First-principles data

Compound; Symmetry; Case; Theory; Remark; Result; experiment
FeCo5; Cm; [001], [010] shear strain component = +5.4%; PBEsol; -; calculated band gap 0.00 eV; -
Ba2HfZrTe6; P-3m1; -; r2SCAN+rVV10; -; calculated band gap 0.00 eV; -
GaAlBN3; P3m1; at 5 GPa; mBJ; -; mean electron mass 0.44 m_e; -
NiCu3; R-3m; (0001) biaxial strain, ε = +2%; LDA; -; "density of states within about 0.2 eV of the Fermi level 0.501 states/eV per atom; mean Fermi velocity 5.551 10⁵ m/s; energy relative to the unstrained cell 9.807 meV/atom; mean in-plane stress, positive in tension 7.203 GPa"; -
Cs4HfTiCl12; R-3m; -; PET-OMat-S (machine-learned potential); without LO-TO splitting; top optical phonon 338 cm-1; -
WMoS2Te2; P-6m2; -; rVV10; doubtful; "shear modulus (Hill average) 20.55 GPa; Young's modulus (Hill average) 53.84 GPa; elastic constant C11 107.4 GPa; elastic constant C12 67.87 GPa; elastic constant C13 16.39 GPa; elastic constant C33 56.13 GPa"; -
KBSe2; Cm; at 5 GPa; PBEsol; -; volume 21.0 Å³/atom; -
α-CsCl; Pm-3m; +0.5% biaxial strain in the (001) plane; LDA; -; "energy relative to the unstrained cell 0.222 meV/atom; mean in-plane stress, positive in tension 0.246 GPa"; -
Hf3CN2; C2/m; -; PBEsol; -; volume 11.6 Å³/atom; -
BaSr2Hf3O9; P4/mmm; -; PBEsol; doubtful; hole mass (harmonic mean over directions) 1.246 m_e; -
PbTiCSn; Pmm2; at 2 GPa; LDA; -; density of states within about 0.2 eV of the Fermi level 0.557 states/eV per atom; -
Cd2AsCl; P3m1; -; SevenNet-0 (machine-learned potential); -; energy of formation -0.45 eV/atom; -
lithium orthoantimonate; I4/mmm; -; PBE+rVV10L; -; hole mass (harmonic mean over directions) 1.237 m_e; -
CuInIr4O8; F-43m; +1.2% uniaxial strain along [110]; MACE-MPA-0 (machine-learned potential); -; "energy relative to the unstrained cell 0.205 meV/atom; uniaxial stress, positive in tension 0.459 GPa"; -
Rh2NiAgAl12; I4/mmm; -; PBEsol; -; "lattice constant a 3.995 Å; lattice constant c 30.04 Å; density 4.821 g/cm³; mean distance to the nearest neighbour 2.666 Å; shortest distance from Ag to its first shell of neighbours 2.661 Å; longest distance from Ag to its first shell of neighbours 2.825 Å"; -
GeSi7; R3m; +3% strain along the [0001] axis, no transverse cell relaxation; PET-OMat-S (machine-learned potential); -; "energy relative to the unstrained cell 9.945 meV/atom; uniaxial stress, positive in tension 5.048 GPa"; -
LiF2H; R-3m; -; GW (G0W0@PBE); -; calculated band gap 12.45 eV; -
TiMoSi; P-62m; -; PBEsol; -; energy of formation -0.63 eV/atom; -
GaAlAsSb; Pmm2; -; LDA; -; volume 25.1 Å³/atom; -
NiCu; P-6m2; -; PBEsol; -; "lattice constant a 2.467 Å; lattice constant c 4.097 Å; density 9.402 g/cm³; mean distance to the nearest neighbour 2.467 Å"; -
TiMoS4; -; 2D form; PBE; -; energy of formation -0.98 eV/atom; -
zirconium pentatelluride; -; 2D form, biaxial strain ε_∥ = +0.75%; MACE-MPA-0 (machine-learned potential); -; "energy relative to the unstrained cell 1.195 meV/atom; mean in-plane stress, positive in tension 0.537 N/m"; -
In3AlAs4; Pmm2; -; PBEsol; -; volume 26.7 Å³/atom; -
Mn6RuPtC2; P4/mmm; -; PBE; doubtful: it includes the strain energy of another functional's geometry; energy of formation -0.08 eV/atom; -
Pt4AlTlP3I3; P3m1; -4.5% uniaxial strain along [0001]; PBE; -; density of states within about 0.4 eV of the Fermi level 0.403 states/eV per atom; -
CsTlFBr; P4mm; -; PET-MAD-S 1.6 (machine-learned potential); -; volume 36.2 Å³/atom; -
LaYAl2O6; R32; -; r2SCAN; -; "lattice constant a 5.320 Å; lattice constant c 12.91 Å; density 5.949 g/cm³; mean distance to the nearest neighbour 1.989 Å; shortest distance from Y to its first shell of neighbours 2.294 Å; longest distance from Y to its first shell of neighbours 2.294 Å"; -
Re4S5Se3; Pm; -; optB88-vdW; -; energy of formation -0.42 eV/atom; -
Cu2AuCl3; P-3m1; -; PET-MAD-S 1.6 (machine-learned potential); -; volume 17.7 Å³/atom; -
In2AlN2As; P3m1; -; SevenNet-0 (machine-learned potential); without LO-TO splitting; top optical phonon 673 cm-1; -
PtPb4; Ccce; -; PBE; -; volume 29.1 Å³/atom; PtPb4 (P4/nbm): volume = 26.55 Å³/atom (diffraction)
AlB2-type hafnium diboride; P6/mmm; at 16 GPa; PBEsol; -; "lattice constant a 3.076 Å; lattice constant c 3.382 Å; density 11.99 g/cm³; mean distance to the nearest neighbour 2.001 Å; shortest distance from Hf to its first shell of neighbours 2.452 Å; longest distance from Hf to its first shell of neighbours 2.452 Å"; "HfB2 (P6/mmm) at ambient pressure: density = 11.2 g/cm³ (ceramic, bulk density); HfB2 (hexagonal, P6/mmm) at ambient pressure: a = 3.142, c = 3.476 Å"